Calculated properties

| Formula | Space group | Case | Method | Result | experiment |
|---|---|---|---|---|---|
| PbCoBO$_{4}$ | Pnma, #62 | - | r2SCAN meta-GGA | largest spin moment on one atom 0.000 μB | - |
| elemental silicon-III | - | - | MACE-MPA-0 (machine-learned potential) | volume 18.4 Å³/atom | volume = 18.26 Å³/atom (diffraction) |
| spinel copper(II) gallate | Fd$\bar{3}$m, #227 | - | DFT-LDA | density of states within about 0.4 eV of the Fermi level 0.529 states/eV per atom; spin polarisation near the Fermi level -57.37 %; largest spin moment on one atom 0.612 μB | - |
| pyrochlore cadmium pyroantimonate | - | - | GGA-PBE | volume 13.0 Å³/atom | - |
| MgMn$_{6}$P$_{4}$ | Amm2, #38 | - | GGA-PBE | volume 12.3 Å³/atom | - |
| sodium metabismuthate | C2/m, #12 | - | SevenNet-0 (machine-learned potential) | formation energy -1.18 eV/atom | - |
| TiSnTe$_{4}$ | P2/m, #10 | +1% uniaxial strain along [010] | LDA (VWN) | density of states within about 0.2 eV of the Fermi level 0.561 states/eV per atom | - |
| YRe$_{2}$SiC | Cmcm, #63 | +3.6% shear strain between [010] and [001] | PET-OMat-S (machine-learned potential) | energy relative to the unstrained cell 4.443 meV/atom; shear stress 2.576 GPa | - |
| ordered In$_{0.5}$Ga$_{0.5}$N | Pmn2$_{1}$, #31 | -2% uniaxial strain along [010] | GGA-PBE | lattice constant a 3.412 Å; lattice constant b 5.827 Å; lattice constant c 5.504 Å; density 6.450 g/cm³; mean distance to the nearest neighbour 2.005 Å; shortest distance from Ga to its first shell of neighbours 1.936 Å | - |
| LaVS$_{4}$ | P2/m, #10 | on the lattice of LaVSe4 | HSE06 hybrid DFT | net magnetic moment 0.33 μB/atom | - |
| hexagonal manganese monotelluride | - | spins ferromagnetic | GGA-PBEsol | net magnetic moment 1.74 μB/atom | - |
| FeCo$_{2}$ | C2/m, #12 | +3% biaxial strain in the (001) plane | PW91 | net magnetic moment 1.96 μB/atom | - |